DFT results

Within BLYP, cubic zinc sulphide is found to have a Voigt-Reuss-Hill Poisson ratio ν_VRH of 0.271, a longitudinal sound speed in the polycrystalline material of 5.259 km/s, an isotropic aggregate VS of 2.946 km/s and an elastic Debye temperature θD of 352.2 K. Experiment gives ZnS (F-43m) a Poisson's ratio of 0.29 (sphalerite, CVD material), a longitudinal speed of sound of 5.398 km/s (295 K, Voigt-Reuss-Hill average of measured elastic constants), a transverse speed of sound of 2.78 km/s (from the shear modulus and density) and a Debye temperature of 339 K (calorimetric, low-temperature heat capacity).

diamond cubic silicon was studied in DFT (LDA), where its Voigt-Reuss-Hill Poisson ratio ν_VRH equals 0.223, its empirically estimated Vickers hardness equals 9.944 GPa, its longitudinal sound speed in the polycrystalline material equals 8.800 km/s, its isotropic aggregate VS equals 5.256 km/s and its elastic Debye temperature θD equals 642.7 K. In experiments on it, the Poisson's ratio is 0.22 (298 K), the microindentation hardness is 1150 kgf/mm², the longitudinal speed of sound is 8600 m/s, or 8.6 km/s, the transverse speed of sound is 5.3 km/s (cubic) and the Debye temperature is 625 K (diamond type).

Within DFT-r2SCAN, cubic Y3AlP4 (Pm-3m, No. 221) is found to have a Voigt-Reuss-Hill Poisson ratio ν_VRH of 0.234, a longitudinal sound speed in the polycrystalline material of 6.409 km/s, an isotropic aggregate VS of 3.776 km/s and an elastic Debye temperature θD of 445.8 K.

cubic perovskite AgMgF3 (Pm-3m, No. 221) was studied in DFT-PBEsol, where its Voigt-Reuss-Hill Poisson ratio ν_VRH equals 0.306, its longitudinal sound speed in the polycrystalline material equals 5.199 km/s, its isotropic aggregate VS equals 2.748 km/s and its elastic Debye temperature θD equals 399.1 K.

cubic scandium arsenide (Fm-3m, No. 225) (in the YAs lattice) was studied in DFT-r2SCAN, where its Voigt-Reuss-Hill Poisson ratio ν_VRH equals 0.148, its longitudinal sound speed in the polycrystalline material equals 4.731 km/s, its isotropic aggregate VS equals 3.042 km/s and its elastic Debye temperature θD equals 341.4 K.

Within DFT-r2SCAN, spinel MgRh2O4 (Fd-3m, No. 227) is found to have a Voigt-Reuss-Hill Poisson ratio ν_VRH of 0.361, a longitudinal sound speed in the polycrystalline material of 6.508 km/s, an isotropic aggregate VS of 3.033 km/s and an elastic Debye temperature θD of 455.0 K.

Within DFT-PBE, rock salt cadmium sulphide (Fm-3m, No. 225) is found to have a Voigt-Reuss-Hill Poisson ratio ν_VRH of 0.293, a longitudinal sound speed in the polycrystalline material of 4.549 km/s, an isotropic aggregate VS of 2.459 km/s and an elastic Debye temperature θD of 296.8 K. In the lab, CdS (P63mc) shows a Poisson's ratio of 0.364 (isotropic average of measured elastic constants) and a Debye temperature of 215 K (from elastic constants, low-temperature limit, T = 0). In the lab, CdS (hexagonal, class 6mm, P63mc) shows a transverse speed of sound of 1800 m/s, or 1.8 km/s (piezoelectrically stiffened shear mode v4D). In the lab, CdS (hexagonal, point group 6mm, P63mc) shows a longitudinal speed of sound of 4500 m/s (single crystal, extensional mode).

FeRhAl2 (Fm-3m) (on the lattice of LiRhAl2) was studied in DFT-PBE, where its Voigt-Reuss-Hill Poisson ratio ν_VRH equals 0.220, its longitudinal sound speed in the polycrystalline material equals 6.009 km/s, its isotropic aggregate VS equals 3.599 km/s and its elastic Debye temperature θD equals 493.5 K.

FeSi-type osmium monosilicide was studied in DFT-PBE, where its Voigt-Reuss-Hill Poisson ratio ν_VRH equals 0.335.

rock-salt CsF (Fm-3m) was studied in DFT-PBE, where its Voigt-Reuss-Hill Poisson ratio ν_VRH equals 0.300, its longitudinal sound speed in the polycrystalline material equals 2.790 km/s, its isotropic aggregate VS equals 1.491 km/s and its elastic Debye temperature θD equals 162.1 K. Measurements on it find a Poisson's ratio of 0.318 (Voigt-Reuss-Hill average of Haussühl's measured elastic constants) and a Debye temperature of 245 K.

zinc-blende GaAs (F-43m) was studied in DFT-PBEsol, where its Voigt-Reuss-Hill Poisson ratio ν_VRH equals 0.241, its empirically estimated Vickers hardness equals 6.478 GPa, its longitudinal sound speed in the polycrystalline material equals 4.873 km/s, its isotropic aggregate VS equals 2.847 km/s and its elastic Debye temperature θD equals 332.1 K. Experimentally, it has a Poisson's ratio of 0.244 (isotropic average of measured elastic constants), a Vickers hardness of 6.8 GPa (load 0.5 N, 295 K), a longitudinal speed of sound of 5.24 km/s, a transverse speed of sound of 3.35 km/s (single crystal, 300 K, piezoelectrically active shear mode) and a Debye temperature of 344 K (cubic).

Within DFT (LDA), cubic Sc3BTl (Pm-3m, No. 221) is found to have a Voigt-Reuss-Hill Poisson ratio ν_VRH of 0.224, a longitudinal sound speed in the polycrystalline material of 5.201 km/s, an isotropic aggregate VS of 3.101 km/s and an elastic Debye temperature θD of 381.6 K.

BaS (Fm-3m) (on the lattice of PbS) was studied in DFT-PBE, where its Voigt-Reuss-Hill Poisson ratio ν_VRH equals 0.357.

cubic Mn6FeCu (Pm-3, No. 200) was studied in DFT-r2SCAN (remark: doubtful), where its Voigt-Reuss-Hill Poisson ratio ν_VRH equals 0.340, its longitudinal sound speed in the polycrystalline material equals 6.966 km/s, its isotropic aggregate VS equals 3.428 km/s and its elastic Debye temperature θD equals 523.3 K.

cubic Ca3AsBr3 (Pm-3m, No. 221) (in the Ca3AsCl3 lattice) was studied in DFT-PBEsol, where its Voigt-Reuss-Hill Poisson ratio ν_VRH equals 0.272, its longitudinal sound speed in the polycrystalline material equals 4.884 km/s, its isotropic aggregate VS equals 2.733 km/s and its elastic Debye temperature θD equals 304.4 K.

Within DFT-PBEsol, cubic Rb4SnS4 (P-43m, No. 215) is found to have a Voigt-Reuss-Hill Poisson ratio ν_VRH of 0.291, a longitudinal sound speed in the polycrystalline material of 2.881 km/s, an isotropic aggregate VS of 1.563 km/s and an elastic Debye temperature θD of 161.8 K.